Simulation summary

With DFT-LDA, we obtain for RbBeP (space group P6̄m2) (cell parameters taken from RbBeAs) a calculated electronic band gap of 1.0 eV.
Calculations on W₂IrRh (space group Pmm2) with HSE yield a calculated electronic band gap of 0.0 eV.
With r2SCAN+D3(BJ)-ATM, we obtain for Ba₂Y₂Ag₂S₄TeSe (space group Amm2) a calculated electronic band gap of 1.4 eV.
Calculations on CsKCa2As2 (space group P4mm) with DD-r2SCANH yield a calculated electronic band gap of 2.4 eV.
Calculations on HgBe₃S₃Se (space group R3m) with HSE yield a calculated electronic band gap of 2.3 eV.
With TM, we obtain for LaAuO₂ (space group R3̄m) (under 4 GPa pressure) a calculated electronic band gap of 2.5 eV.
Calculations on MgCdTe₂ (space group Amm2) with r2SCAN0 yield a calculated electronic band gap of 3.2 eV.
With GGA-PBEsol, we obtain for InSb (space group Cmc2₁) a calculated electronic band gap of 0.0 eV. Experimentally, InSb (sphalerite, F-43m) has a band gap of 0.17 eV (300 K, direct).
Calculations on LaNi₂Ga (space group P6₃/mmc) with HSE yield a calculated electronic band gap of 0.0 eV.
Calculations on MgZnO₂ (space group P4̄m2) (under 10 GPa pressure) with DD-r2SCANH yield a calculated electronic band gap of 5.2 eV. Experiment gives Mg0.5Zn0.5O (alloy) a band gap of 4.5 eV (film).
Calculations on WMoSi₂C₄ (space group P3m1) (under uniaxial strain of +2% in the [0001] direction, other dimensions fixed) with HSE yield a calculated electronic band gap of 0.0 eV.
Calculations on CrNi₂ (space group P6₃/mmc) with HSE (remark: doubtful: the cell isn't fully relaxed) yield a calculated electronic band gap of 0.0 eV.
Calculations on face-centered cubic Pt (biaxial ε_∥ = +0.5%, (110) plane) with GGA-PBEsol yield a calculated electronic band gap of 0.0 eV. Experimentally, unstrained Pt (Fm-3m) has a band gap of 0 eV (a metal, no gap).
With PBE0+SOC, we obtain for CaHfO₃ (space group R3̄) a calculated electronic band gap of 7.4 eV.
Calculations on NbS (space group P6̄m2) (biaxial ε_∥ = +2%, (101̄0) plane) with r2SCAN+rVV10 yield a calculated electronic band gap of 0.0 eV.
Calculations on Ta₃VC₄ (space group Pm3̄m) with HSE yield a calculated electronic band gap of 0.0 eV.
Calculations on BN (space group P-6m2) with DD-r2SCANH yield a calculated electronic band gap of 6.7 eV. In the lab, it shows an optical gap of 6.04 eV (deep-UV cryogenic micro-photoluminescence of the exciton).
Calculations on NiO₂ (space group P6₃mc) ((0001)-plane biaxial strain: +1.5%, cell clamped out of plane) with HSE06+D3 yield a calculated electronic band gap of 2.5 eV.
Calculations on Ca₄ClF₇ (space group Pm) with r²SCAN yield a calculated electronic band gap of 6.6 eV.
With PBEsol+D3(BJ), we obtain for CdZnSi₂SbP₃ (space group P1) (under 8 GPa pressure) a calculated electronic band gap of 0.8 eV.
Calculations on GaAl₂N₃ (space group P4/nmm) with DFT-LDA yield a calculated electronic band gap of 2.2 eV. Measurements on GaAl2N3 (alloy, P63mc) find a band gap of 4.87 eV (film, optical transmittance and reflectance).
With HSE, we obtain for CoNiCu₈ (space group P2/m) a calculated electronic band gap of 0.0 eV.
Calculations on InGa3P3Sb (space group Pm) (+6.75% shear strain between [010] and [100]) with HSE yield a calculated electronic band gap of 0.4 eV.
Calculations on LuNi₂Si₂ (space group I4/mmm) (-1% [100] uniaxial strain) with HSE03+SOC yield a calculated electronic band gap of 0.0 eV.
With RS-DDH, we obtain for Cs₂TiSe₃ (space group Cmcm) (biaxial ε_∥ = +2%, (010) plane) a calculated electronic band gap of 2.5 eV.
With GGA-PBEsol, we obtain for Zn4S3O (space group P63mc) a calculated electronic band gap of 1.4 eV.
Calculations on PdP₂O₆ (space group Pmna) (under uniaxial strain of +3% in the [100] direction, other dimensions fixed) with r2SCANh yield a calculated electronic band gap of 3.2 eV.
With HSE, we obtain for Ag₂CdZn₃AlGaS₈ (space group P1) a calculated electronic band gap of 2.9 eV.
Calculations on Nb₂Hf₂GeSi (space group P4mm) (cell parameters taken from Nb₂Ti₂GeSi) with HSE yield a calculated electronic band gap of 0.0 eV.
Calculations on ScGe₂NbO₈ (space group I4̄m2) (cell parameters taken from YGe₂NbO₈) with GGA-PBEsol yield a calculated electronic band gap of 2.9 eV.
With HSE, we obtain for MgGa₂SiN₄ (space group I4̄2m) a calculated electronic band gap of 4.2 eV.
Calculations on HfZrW₂Ge₂ (space group I4mm) with HSE yield a calculated electronic band gap of 0.0 eV.